First-principles data

Formula & Symmetry & System & Theory & Remark & Result & measured \\
\hline
boron phosphide & R-3m & - & GFN1-xTB (tight binding) & - & volume per atom 12 Å3/atom & BP (F-43m): volume 11.77 Å³/atom (diffraction) \\
D022 Ga3Nb & - & - & PBEsol+DMFT & - & largest lasting magnetic moment of any d shell in the paramagnetic regime 0.061 μ_B; largest instantaneous d-shell magnetic moment 1.713 μ_B; quasiparticle mass renormalization 1.085 & - \\
CuPtSc & I4mm & - & DFT (PBEsol) & - & orientation-averaged ρλ product 12.18 10⁻¹⁶ Ω m²; ρλ perpendicular to the c-axis 13.19 10⁻¹⁶ Ω m²; ρ × λ parallel to the c axis 10.57 10⁻¹⁶ Ω m²; ν_VRH 0.378 & - \\
Ca2GaAl & Cmcm & - & r2SCAN meta-GGA & - & EPC constant λ 0.496; electron mean free path (EMFP) at 300 K 5.256 nm & - \\
RbCaH2F & P4/mmm & - & r2SCAN meta-GGA & - & conduction-band effective mass 0.50 m_e & - \\
Ca2HgCuP2 & P-6m2 & - & HSE06 hybrid DFT & without LO-TO splitting & highest phonon wavenumber at q = 0 (without LO–TO splitting) 321 cm⁻¹ & - \\
Rb2CdF2I2 & I4/mmm & - & BEEF-vdW & - & harmonic average of the effective mass of holes over crystal directions 2.139 m_e; arithmetic mean of the Voigt and Reuss shear moduli 7.99 GPa; isotropic Young's modulus in the Voigt–Reuss–Hill (VRH) scheme 20.26 GPa; C11 31.04 GPa; C12 20.60 GPa & - \\
Sc2CuAuTe4 & I-42m & at the lattice parameters of AuCuIn2Te4 & DFT (PBEsol) & without LO-TO splitting & highest phonon wavenumber at q = 0 (without LO–TO splitting) 237 cm⁻¹ & - \\